Computed values

[rev-vdW-DF2] reaction CN* → C* + N* on Al-terminated γ-TiAl(110) (remark: not checked against measurements): reaction energy with each species adsorbed separately = -1.36 eV
[HSE06 on r2SCAN+rVV10 geometries] a free-standing (001) film of 3 cation layers cut from polar orthorhombic (Pca21) Hf0.5Zr0.5O2, polar axis c, Hf and Zr in alternate planes, with 1 × (F⁻ added on the positive face and O replaced by F on the negative face) per 26 Å² cell (remark: not checked against measurements): surface formation energy (mean of both faces, relative to the crystal and free HF and H2O at 0 K) = 0.98 J m-2, formation energy relative to bulk monoclinic P21/c and gas-phase HF and H2O at 0 K = 608.0 meV per cation, E_rel of the parent crystal (reference: bulk monoclinic P21/c) = 67.1 meV per cation, reaction energy per pair of surface charges added to the bare film, consuming HF and releasing H2O (negative = favorable) = -3.870 eV, E_vac at the face with positive polarisation charge referenced to E_vac at the face with negative polarisation charge = -1.38 eV, ΔIP vs. bare film (bulk VBM reference, mean of both surfaces) = -0.03 eV
[DFT-PBEsol] Ti adatom on Al-terminated Cmmm Al2Ti(110), ideally cut slab, most stable surface termination, lattice constants b > a (remark: the same calculation in r2SCAN missed its lab check on pure metals' adatoms; its lowest form is Ti on Al's site plus Al adatom; a lower path may exist; uses lower magnetic states in which it wasn't relaxed; this ideal face wouldn't be stable in equilibrium): diffusion barrier Em along [001] = 1.36 eV, E_f + Em, diffusion ∥ [001], stoichiometric, 300 °C = 2.12 eV, hopping barrier along [001] measured from the deepest metastable state on the hop path = 1.15 eV, E‡ for migration parallel to [001], relative to the unreconstructed defect configuration = 1.12 eV
[DFT-PBEsol] asymmetric (-1 0 -5)/(1 0 2) grain boundary of C54 TiSi2 with 22° misorientation, lattice parameters ordered a < b < c (remark: not checked against measurements): grain boundary energy = 1.54 J m-2
[optB88-vdW//rev-vdW-DF2] loss of one H atom from adsorbed CH3CH to the surface, forming CH3C* and H*, on Si-terminated Mo3Si(110) (remark: the same calculation in rev-vdW-DF2 missed its lab check): Ea from the adsorbed reactant = 0.45 eV
[DFT-PBEsol] Al segregated at the Σ5 (210)[001] symmetric tilt grain boundary in fcc Ir, area per solute atom of 0.83 nm² (remark: only its sign in r2SCAN was checked against measurements; the fracture surfaces are metastable): change in Griffith work of interfacial separation per solute atom (Rice-Wang, negative if embrittling), solute at the energetically preferred site on either fracture surface = -0.69 eV
[transition-state theory on r2SCAN+rVV10] clean (100) surface of TiN, reaction Hf(NMe2)4 → C8H23HfN4* + H* (by C-H scission, on the surface's metal atoms; Hf(NMe2)4 = tetrakis(dimethylamido)hafnium) at a full inhibitor layer of pyridine (bound by pyridine → C5H4N* + ½ H2; 4.5 per nm²), less one molecule per cell,, 1.78 nm² slab cell, gas phase at 10 Pa (remark: not checked against measurements; a higher saddle may lie on the way; with estimated vibrations): log10 kr (reverse reaction, kr in s⁻¹) at 250 °C = 11.2, log10 of the reactive sticking coefficient at 250 °C = -26.9
[RPBE] CrB-type strontium monosilicide, lattice parameters ordered b > a > c: lattice parameter a = 4.867 angstrom, unit-cell edge length b = 11.520 angstrom, c lattice constant = 4.088 angstrom; vs measured: a = 4.826, b = 11.337, c = 4.052 Å (on the paper's own axes)